{"formula": "Ta3NbC4", "sg": "I4/mmm", "case": "neutral C vacancy (next to 1 Nb and 5 Ta), 32-atom cell", "xc": "GGA-PBEsol", "density of states within about 0.4 eV of the Fermi energy [states/eV per atom]": 0.325}
{"formula": "A15 PtNb₃", "sg": "Pm3̄n, no. 223", "case": "neutral niobium antisite on the platinum site, 32-atom cell", "xc": "GGA-PBE", "density of states within about 0.4 eV of the Fermi energy [states/eV per atom]": 0.954}
{"formula": "MoB₂", "sg": "P6₃/mmc, no. 194", "case": "substitutional carbon on the boron site (site 2 of 3), 12.5% C", "xc": "GGA-PBE", "density of states within about 0.4 eV of the Fermi energy [states/eV per atom]": 0.417}
{"formula": "MnFe", "sg": "Pm3̄m, no. 221", "xc": "GGA-PBEsol", "density of states within about 0.4 eV of the Fermi energy [states/eV per atom]": 1.289, "spin polarisation of the electronic states near the Fermi level [%]": 51.58, "maximum atom-resolved spin moment [μ_B]": 1.713}
{"formula": "SnPb2CGe2", "sg": "P3m1", "case": "P substituting for Ge (next to 4 Pb), 12.5% P", "xc": "GGA-PBE", "density of states within about 0.4 eV of the Fermi energy [states/eV per atom]": 0.244}
{"formula": "Mn₂NF", "sg": "R3̄m, no. 166", "case": "substitutional oxygen on the fluorine site, 1 in 7", "xc": "r2SCAN+rVV10", "remark": "not the ground state", "density of states within about 0.4 eV of the Fermi energy [states/eV per atom]": 0.354, "spin polarisation of the electronic states near the Fermi level [%]": 11.20, "net spin magnetisation per cell [μ_B]": 65.95, "maximum atom-resolved spin moment [μ_B]": 4.005}
{"formula": "ReMoS₂Te₂", "sg": "Imm2, no. 44", "case": "substitutional antimony on the rhenium site, 1 in 4", "xc": "GGA-PBEsol", "density of states within about 0.4 eV of the Fermi energy [states/eV per atom]": 0.427}
{"formula": "ordered Sn₀.₅Ge₀.₅Te₁.₅Se₀.₅", "case": "two-dimensional structure", "xc": "LDA", "density of states within about 0.4 eV of the Fermi energy [states/eV per atom]": 0.536}
{"formula": "Ti₂GeNi₃", "sg": "C2, no. 5", "xc": "GGA-PBEsol", "density of states within about 0.4 eV of the Fermi energy [states/eV per atom]": 0.753}
{"formula": "monoclinic Nb₆C₅", "case": "substitutional boron on the carbon site (site 1 of 3), 6.67% B", "xc": "LDA", "density of states within about 0.4 eV of the Fermi energy [states/eV per atom]": 0.312}
{"formula": "TaReS2Te2", "sg": "Imm2", "case": "neutral S vacancy (next to 2 Re and 1 Ta), 24-atom cell", "xc": "GGA-PBEsol", "density of states within about 0.4 eV of the Fermi energy [states/eV per atom]": 0.556}
{"formula": "alpha-Zr", "xc": "GGA-PBEsol", "density of states within about 0.4 eV of the Fermi energy [states/eV per atom]": 1.132}
{"formula": "hexagonal AlPdY", "xc": "r2SCAN+rVV10", "density of states within about 0.4 eV of the Fermi energy [states/eV per atom]": 0.614}
{"formula": "WRb₂Cl₆", "sg": "Fm3̄m, no. 225", "case": "neutral tungsten vacancy defect, 36-atom cell", "xc": "LAK", "remark": "doubtful", "density of states within about 0.4 eV of the Fermi energy [states/eV per atom]": 0.405}
{"formula": "CeAs", "sg": "Fm-3m", "xc": "GGA-PBEsol", "density of states within about 0.4 eV of the Fermi energy [states/eV per atom]": 4.061, "spin polarisation of the electronic states near the Fermi level [%]": 51.29, "maximum atom-resolved spin moment [μ_B]": 0.518, "experimental value": "ordered moment = 0.85 μB (for Ce)"}
{"formula": "Ti", "sg": "Fm-3m", "case": "neutral B interstitial, 27-atom cell", "xc": "LDA", "density of states within about 0.4 eV of the Fermi energy [states/eV per atom]": 1.475}
{"formula": "NbTaN", "sg": "P3m1, no. 156", "xc": "r²SCAN", "density of states within about 0.4 eV of the Fermi energy [states/eV per atom]": 0.415}
{"formula": "HfTa₂C₃", "sg": "I4/mmm, no. 139", "xc": "LDA", "remark": "doubtful", "density of states within about 0.4 eV of the Fermi energy [states/eV per atom]": 0.292}
{"formula": "Ta2PdS6", "case": "sheet", "xc": "GGA-PBEsol", "density of states within about 0.4 eV of the Fermi energy [states/eV per atom]": 0.147}
{"formula": "K2NiF4-type CrSr₂O₄", "case": "substitutional iron on the chromium site, 1 in 5", "xc": "r²SCAN", "density of states within about 0.4 eV of the Fermi energy [states/eV per atom]": 0.327, "spin polarisation of the electronic states near the Fermi level [%]": 97.04, "net spin magnetisation per cell [μ_B]": 12, "maximum atom-resolved spin moment [μ_B]": 3.122}
{"formula": "rocksalt TaC", "xc": "LAK", "density of states within about 0.4 eV of the Fermi energy [states/eV per atom]": 0.275}
{"formula": "MoSiC2", "sg": "P3m1", "case": "Ga substituting for Si (site 3 of 3), 1 in 12", "xc": "GGA-PBEsol", "density of states within about 0.4 eV of the Fermi energy [states/eV per atom]": 0.387}
{"formula": "AlNbN₂", "sg": "P3̄m1, no. 164", "case": "neutral niobium antisite on the aluminum site, under +2.4% of biaxial strain in the (0001) plane (on the ordered crystal's own axes), 36-atom cell", "xc": "GGA-PBE", "density of states within about 0.4 eV of the Fermi energy [states/eV per atom]": 0.333}
{"formula": "NiPtGeSi", "sg": "Pmn2₁, no. 31", "xc": "GGA-PBEsol", "density of states within about 0.4 eV of the Fermi energy [states/eV per atom]": 0.298}
{"formula": "RuB₂", "sg": "Pmmn, no. 59", "case": "substitutional palladium on the ruthenium site, 1 in 16", "xc": "optB88-vdW", "density of states within about 0.4 eV of the Fermi energy [states/eV per atom]": 0.288}
{"formula": "Al₁₂WNbTa₂", "sg": "Pmmm, no. 47", "case": "substitutional cadmium on the aluminum site (site 1 of 6), 1 in 24", "xc": "GGA-PBEsol", "density of states within about 0.4 eV of the Fermi energy [states/eV per atom]": 0.199}
{"formula": "SnSTe", "case": "two-dimensional structure", "xc": "GGA-PBEsol", "remark": "doubtful", "density of states within about 0.4 eV of the Fermi energy [states/eV per atom]": 0.368}
{"formula": "CSi3", "sg": "P-4m2", "case": "As substituting for C, 25% As", "xc": "GFN1-xTB (tight binding)", "density of states within about 0.4 eV of the Fermi energy [states/eV per atom]": 0.170}
{"formula": "PdPt₃Fe₄", "sg": "Cmmm, no. 65", "case": "substitutional nickel on the platinum site (next to 8 Fe, 2 Pd and 2 Pt), 8.33% Ni", "xc": "GGA-PBEsol", "density of states within about 0.4 eV of the Fermi energy [states/eV per atom]": 0.753, "spin polarisation of the electronic states near the Fermi level [%]": -50.17, "net spin magnetisation per cell [μ_B]": 53.63, "maximum atom-resolved spin moment [μ_B]": 2.961}
{"formula": "ordered PtS₁.₅Te₀.₅", "sg": "P3m1, no. 156", "case": "substitutional chlorine on the sulfur site (site 2 of 3), 1 in 12", "xc": "PBE+D3(BJ)", "density of states within about 0.4 eV of the Fermi energy [states/eV per atom]": 0.282}
{"formula": "tetragonal WSi₂", "case": "neutral tungsten vacancy defect, under +1% of biaxial strain in the (001) plane, 27-atom cell", "xc": "r²SCAN", "density of states within about 0.4 eV of the Fermi energy [states/eV per atom]": 0.148}
{"formula": "GaIn₂As₂Sb", "sg": "P3m1, no. 156", "case": "neutral arsenic antisite on the antimony site, 24-atom cell", "xc": "RPBE", "density of states within about 0.4 eV of the Fermi energy [states/eV per atom]": 0.068}